First-principles data

## Mg2Cd2SSe3 in #156
HSE12 results
calculated minimum direct band gap: 2.564 eV

## ReBaN3 in #63
r²SCAN results
calculated band-gap energy: 0.00 eV

## Ni2BaP2 in #139, external pressure of 1.5 GPa
GGA-PBEsol results
remark: without LO-TO splitting
highest optical phonon frequency at Γ: 348 cm-1

## Ga4InAs5 in #82
r²SCAN results
volume: 23.8 A^3/atom

## MoTa2N3 in #155, +2% strain along the [0001] axis, no transverse cell relaxation
HISS results
remark: without LO-TO splitting
highest optical phonon frequency at Γ: 604 cm-1

## Ir3ScB2 in #191
r2SCAN+SOC results
volume: 12.8 A^3/atom

## magnesium metagermanate ilmenite, -1% strain applied along the [0001] axis
HSE results
calculated band-gap energy: 5.97 eV
expt.: unstrained MgGeO3 (Pbca): optical gap 5.68 eV (polycrystal, 295 K, diffuse reflectance)

## zincblende beryllium selenide in #216
PBEsol on HSE06 bands+SOC results
directionally averaged electron mobility at 300 K: 534.0 cm²/Vs
directionally averaged hole mobility at 300 K: 267.2 cm²/Vs

## GeSn4C in #8
PET-OMAD-S (machine-learned potential) results
GH: 24.26 GPa
Young's modulus (Voigt–Reuss–Hill average): 64.28 GPa
Poisson's ratio (Voigt–Reuss–Hill average): 0.325
longitudinal sound speed in the polycrystalline material: 3.901 km s⁻¹
vt (polycrystal): 1.988 km s⁻¹
Debye temperature (elastic): 226.2 K

## thortveitite (Sc2Si2O7) in C2/m, +0.5% uniaxial strain along [001]
r²SCAN results
calculated minimum direct band gap: 5.123 eV

## RhMg2 in #15
r²SCAN results
volume: 16.4 A^3/atom

## AlGa2InN2As2 in #6, external pressure of 6 GPa
HISS results
volume: 16.2 A^3/atom

## YVS4 in P-1, at 2 GPa
HSE06+D3 results
calculated minimum direct band gap: 2.358 eV

## Hf3CuN4 in #221
r²SCAN results
average DOS within approximately ±0.2 eV of the Fermi level: 0.283 states/eV per atom
GH: 155.1 GPa
Young's modulus (Voigt–Reuss–Hill average): 391.8 GPa
elastic tensor component C11: 518.2 GPa
elastic tensor component C12: 154.2 GPa
elastic tensor component C44: 139.4 GPa

## SrAuCuGe2 in I-4m2
PET-OMat-S (machine-learned potential) results
GH: 23.73 GPa
Young's modulus (Voigt–Reuss–Hill average): 63.50 GPa
elastic tensor component C11: 114.9 GPa
elastic tensor component C12: 18.41 GPa
elastic tensor component C13: 54.46 GPa
elastic tensor component C33: 109.8 GPa

## Mo2Co3Ag in P-6m2, on the lattice of Mo2Co3Ni
GGA-PBEsol results
calculated band-gap energy: 0.00 eV